## rhombohedral Ag1 F6 Na1 in R3̄
G0W0+BSE results
lowest direct exciton binding energy: 3.799 eV
first bright exciton energy E_X: 4.201 eV

## SrMgRh2Ge2 in P-3m1
r2SCAN meta-GGA results
enthalpy of formation: -0.73 eV per atom

## cubic O2 Sr1 in Pa3̄
SevenNet-0 (machine-learned potential) results
V/N: 15.9 Å^3/atom
experiment: O2 Sr1 (I4/mmm): volume 13.76 Å³/atom (diffraction)

## NiSi2 in Fm-3m, +3% uniaxial strain along [110]
MACE-MPA-0 (machine-learned potential) results
ΔE vs. the undeformed cell: 5.057 meV/atom
uniaxial stress (+ tensile, − compressive): 4.014 GPa

## tetragonal ordered Ge₀.₅Si₀.₅O₂ in I4₁md, +1% [110] uniaxial strain
G0W0+BSE results
refractive index n at 589 nm with electron-hole interaction: 1.903

## orthorhombic C1 Se1 in Pnma, at 1 gigapascals
rVV10 results
V/N: 23.1 Å^3/atom

## orthorhombic Al2 Co3 Ge2 in Immm, using the Co₃Ga₂Ge₂ cell parameters
PBEsol+DMFT results
maximum dynamically screened moment of a d shell in the paramagnetic state: 0.207 μ_B
max. instantaneous d moment: 1.351 μ_B
mass enhancement factor: 1.343

## Ga1 Sb1, (111) plane strained biaxially by +2.4%
PET-MAD-S 1.6+D3(BJ) (machine-learned potential) results
ΔE vs. the undeformed cell: 11.22 meV/atom
average of the two in-plane principal stresses (tension taken as positive): 2.545 GPa

## triclinic C2 Cu1 N2 Te2 in P1̄
rVV10 results
enthalpy of formation: 0.40 eV per atom

## rhombohedral Al1 Mo3 Ta1 W3 in R3
DFT (PBEsol) results
electrical resistivity at 300 K: 46.0 μΩ cm

## tetragonal Ge1 Hg1 Na2 Se4 in I4̄2m
r2SCAN meta-GGA results
V/N: 24.7 Å^3/atom

## orthorhombic N1 Pt1 Ta3 in Pmmm, using the V₃PtN cell parameters
r2SCAN meta-GGA results
⟨d_NN⟩: 2.135 Å
average Ta-site bond length (2 nearest neighbors): 1.993 Å

## hexagonal Cu1 Hf1 P1 in P6̄m2
DFT (PBEsol) results
V/N: 14.5 Å^3/atom

## triclinic Ag1 In2 Li1 Se3 Te1 in P1
DFT (PBEsol) results
V/N: 27.9 Å^3/atom

## cubic Cu1 Ni4 Zr1 in F4̄3m
r2SCAN meta-GGA results
remark: doubtful
electron-phonon coupling constant λ: 0.173

## Cs2LaBiS4 in P2/m
SG4 results
average high-frequency dielectric constant: 6.043
mean long-wavelength refractive index: 2.458

## tetragonal La1 Mg2 Nb1 O6 in I4/m
vdW-DF results
effective mass of electrons: 0.35 m₀

## tetragonal Cu2 Mg1 S4 Sn1 in I4̄
DFT (PBEsol) results
V/N: 20.2 Å^3/atom

## KLu2NbO6 in C2/m
DFT (PBEsol) results
average high-frequency dielectric constant: 4.261
mean long-wavelength refractive index: 2.064

## orthorhombic Al2 As3 B3 Sb2 in Imm2, at 16 gigapascals
HISS results
electronic density of states near the Fermi level (within about 0.2 eV): 0.134 states/eV per atom

## Ta2WV2C5 in P3m1
rSCAN results
electronic density of states near the Fermi level (within about 0.2 eV): 0.754 states/eV per atom

## IrCu7 in Fm-3m
WC results
electronic density of states near the Fermi level (within about 0.2 eV): 0.472 states/eV per atom

## CsLuS2 in P63/mmc
B3PW91 results
computed electronic band gap: 3.48 eV

## cubic perovskite LiTaO₃
DFT (PBEsol) results
computed electronic band gap: 2.28 eV
experiment: LiTaO3 (R3c): band gap 4.7 eV